Pr4CoGa12 (Im-3m, no. 229) was studied in PBE, where its heat of formation equals -0.5 eV per atom. Within PET-OMat-S (machine-learned potential), Bi5SbTe6 (P3m1, no. 156) (remark: doubtful: it includes the strain energy of another functional's geometry) is found to have a heat of formation of -0.2 eV per atom. Within PBE, Li2SrTaNbO7 (Cmmm, no. 65) (remark: doubtful: it includes the strain energy of another functional's geometry) is found to have a heat of formation of -2.7 eV per atom. Within PBEsol, AuInSe2 (I4/mcm, no. 140) (remark: doubtful: it includes the strain energy of another functional's geometry) is found to have a heat of formation of 0.0 eV per atom. Measurements on TiP (hexagonal, P63/mmc) find a formation enthalpy of -283 kJ/mol, or -1.47 eV/atom (298 K). TiP (Fm-3m, no. 225) was studied in PBE, where its heat of formation equals -1.1 eV per atom. Experimentally, HfSiO4 (I41/amd) has a formation enthalpy of -2050 kJ/mol (powder, 298 K, drop solution calorimetry). Within MACE-MPA-0+D3(BJ) (machine-learned potential), HfSiO4 (F-43m, no. 216) is found to have a heat of formation of -3.1 eV per atom. NiRu2 (P-3m1, no. 164) was studied in PBE (remark: doubtful: it includes the strain energy of another functional's geometry), where its heat of formation equals 0.2 eV per atom. Within LAK, Li3TaTe4 (Pm-3m, no. 221) (remark: doubtful: it includes the strain energy of another functional's geometry) is found to have a heat of formation of 0.5 eV per atom. Within PBE+D2, Mo4Se3Te5 (Pm) (remark: doubtful: it includes the strain energy of another functional's geometry) is found to have a heat of formation of -0.4 eV per atom. ordered Ga0.8Al0.2Sb (I-4, no. 82) was studied in PBE (remark: doubtful: it includes the strain energy of another functional's geometry), where its heat of formation equals -0.2 eV per atom. Within r2SCAN, Y2ScInN4 (Cccm) is found to have a heat of formation of -1.5 eV per atom. Within LDA, Ni3Cu3Sn2 (R-3m, no. 166) (remark: doubtful: it includes the strain energy of another functional's geometry) is found to have a heat of formation of 0.0 eV per atom. Sn3Mo3C4Ge2 (P3m1, no. 156) was studied in LDA (remark: doubtful: it includes the strain energy of another functional's geometry), where its heat of formation equals 0.6 eV per atom. Within MACE-MPA-0 (machine-learned potential), MoNiSi2 (P4/mmm) is found to have a heat of formation of -0.3 eV per atom. Within rSCAN, Sn4C3Ge (P-4m2, no. 115) (remark: doubtful: it includes the strain energy of another functional's geometry) is found to have a heat of formation of 0.7 eV per atom. cubic PtBi2 was studied in LDA, where its heat of formation equals -0.3 eV per atom. WNi2Al (Fm-3m) was studied in PW91, where its heat of formation equals -0.2 eV per atom. ordered Hg0.5Zn0.5S0.5Se0.5 (R3m, no. 160) was studied in r2SCAN+D3(BJ)-ATM (remark: doubtful: it includes the strain energy of another functional's geometry), where its heat of formation equals -0.5 eV per atom. ordered Ga2.5Al2.5C3N (P3m1, no. 156) was studied in PBEsol, where its heat of formation equals -0.1 eV per atom. Within PBE, GaLuO3 (R-3, no. 148) (remark: doubtful: it includes the strain energy of another functional's geometry) is found to have a heat of formation of -2.6 eV per atom. YInAl2As4 (P4/mmm, no. 123) was studied in PBEsol, where its heat of formation equals -0.4 eV per atom. ZrGeSi2O8 (P3m1, no. 156) was studied in r2SCAN, where its heat of formation equals -2.7 eV per atom. ordered Na0.5Li0.5NbO3 (R3, no. 146) was studied in vdW-DF (remark: doubtful: it includes the strain energy of another functional's geometry), where its heat of formation equals -2.7 eV per atom. As measured, GeBi4Te7 (P-3m1) has a formation enthalpy of -191 kJ/mol. Within PET-OMAD-S (machine-learned potential), GeBi4Te7 (P-3m1, no. 164) (remark: doubtful: it includes the strain energy of another functional's geometry) is found to have a heat of formation of -0.2 eV per atom.